Task: estimate the PBEsol result for cubic CoHfIrSc in F-43m (under biaxial strain of -2% in the (110) plane).
Answer: magnetization M 0.2 μ_B/atom

Q: What does LDA (VWN) give for cubic GeIr2Mn in Fm-3m (in the unit cell of ZnIr2Ge)?
A: The magnetization M is 1.2 μ_B/atom.

Q: What does HLE17 give for cubic Ni2O4Si in Fd-3m (at a pressure of 20 GPa)?
A: The magnetization M is 0.6 μ_B/atom.

Task: estimate the MS0 result for cubic BaCrO6SnSr in F-43m.
Answer: magnetization M 0.2 μ_B/atom

Q: What does PBEsol+U give for orthorhombic Hf2O5Ti in Cmc21?
A: The magnetization M is 0.2 μ_B/atom.

Task: estimate the HSE06 result for IrCo5Ni in Cmcm.
Answer: magnetization M 1.6 μ_B/atom

Task: estimate the WC result for Hf3FeRh2 in P4/mmm (+2.4% biaxial strain in the (001) plane).
Answer: magnetization M 0.1 μ_B/atom

Task: estimate the PBEsol+SOC result for Ce2PtRh5B2 in I4/mmm.
Answer: magnetization M 0.1 μ_B/atom

Task: estimate the WC result for cubic O2V in Fm-3m.
Answer: magnetization M 0.3 μ_B/atom

Q: What does LDA give for cubic AlCrHfRu in F-43m (↑↑↓↓)?
A: The magnetization M is 0.0 μ_B/atom.

Q: What does WC give for orthorhombic Al4Co2NiPt in Pmm2?
A: The magnetization M is 0.1 μ_B/atom.

Q: What does r²SCAN give for ZrMn2Pd9 in P4/mmm (+1.2% uniaxial strain along [100])?
A: The magnetization M is 0.8 μ_B/atom.

Q: What does MS-B86bl give for Fe4IrCd5 in P4/mmm?
A: The magnetization M is 1.1 μ_B/atom.

Q: What does HSE06 give for trigonal Pt2SSe5V in P3m1 ((0001)-layered antiferromagnetic order) (remark: doubtful: the run may have ended in a false, metastable or unconverged electronic or spin state)?
A: The magnetization M is 0.0 μ_B/atom.

Q: What does r²SCAN+rVV10 give for monoclinic BMnPb in P21/m?
A: The magnetization M is 1.2 μ_B/atom.

Q: What does AK13 give for BaCr2O5 in Pmmn (+4.5% uniaxial strain along [001])?
A: The magnetization M is 0.0 μ_B/atom.

Task: estimate the HSE06 result for LaMnSi2 in Cmcm.
Answer: magnetization M 1.0 μ_B/atom
As measured, it has a saturation moment per atom of 0.45 μB (powder, 4.2 K, magnetisation extrapolated to infinite field).

Q: What does r²SCAN+D3(BJ) give for monoclinic S3Se5V3Zr in Cm (in the unit cell of Hf3ZrS3Se5)?
A: The magnetization M is 0.3 μ_B/atom.

Task: estimate the HSE06 result for tetragonal Co4Fe3Ni in P-4m2 (at a pressure of 12 GPa).
Answer: magnetization M 2.0 μ_B/atom

Task: estimate the r²SCAN result for Co4Pt5In in P4/mmm.
Answer: magnetization M 1.0 μ_B/atom

Task: estimate the LDA+SOC result for L12 TiCo3 in Pm-3m (-3% biaxial strain in the (110) plane).
Answer: magnetization M 0.0 μ_B/atom

Q: What does PBEsol give for Pt5Mn in P4/mmm (remark: not the ground state)?
A: The magnetization M is 0.6 μ_B/atom.

Task: estimate the GAM result for rhombohedral F6Mn in R-3.
Answer: magnetization M 0.1 μ_B/atom

Q: What does PBEsol+SOC give for tetragonal B2Fe3 in P4/mbm?
A: The magnetization M is 1.0 μ_B/atom.

Q: What does PBEsol give for orthorhombic FeNi4Pt3 in Immm?
A: The magnetization M is 0.9 μ_B/atom.

Task: estimate the TASK result for monoclinic La2LiO6Ru in C2/m.
Answer: magnetization M 0.3 μ_B/atom

Q: What does PBEsol+SOC give for tetragonal Co4Rh in I4/m?
A: The magnetization M is 1.5 μ_B/atom.

Q: What does r²SCAN give for orthorhombic CoPd2 in Cmcm (magnetic configuration: parallel)?
A: The magnetization M is 0.9 μ_B/atom.

Task: estimate the PBEsol result for In2PbFeCl6 in R-3 (-2.4% uniaxial strain along [11-20], other dimensions held).
Answer: magnetization M 0.4 μ_B/atom

Task: estimate the LDA result for tetragonal AuFeGa2Rh4 in P4/mmm (under biaxial strain of +1.5% in the (001) plane).
Answer: magnetization M 0.5 μ_B/atom

Q: What does PBEsol+SOC give for Pb2CoTeO6 in R-3 (+3.6% uniaxial strain along [0001])?
A: The magnetization M is 0.3 μ_B/atom.

Task: estimate the rSCAN result for V4SeTe7 in P3m1 (on the lattice of Mo4SeTe7).
Answer: magnetization M 0.3 μ_B/atom